Calculated properties

compound	symmetry	system	method	remark	result	measured
ordered Ge0.25Si0.75O2	P3221, trigonal	substitutional N impurity at the O site (N_O), site 6c at 0.06 0.85 0.56	r²SCAN with HSE06 band edges	further charges may be stable	emission width at 300 K (hole capture at charge -1) 0.79 eV	-
SiO2	-	Na migration by the interstitial mechanism, α-quartz, charge +1	RPA+ on r²SCAN's orbitals	this method missed its lab check	migration barrier (along [0 0 1]) 0.12 eV	-
stumpflite (PtSb)	-	-	DFT (r2SCAN)	-	volume 20.9 Å³/atom	volume = 20.10 Å³/atom (diffraction)
wurtzite AlN	P63mc, hexagonal	B–B defect pair (B_Al–B_Al)	DFT (r2SCAN)	-	metastable transition level above valence band (0/-1) 4.85 eV	-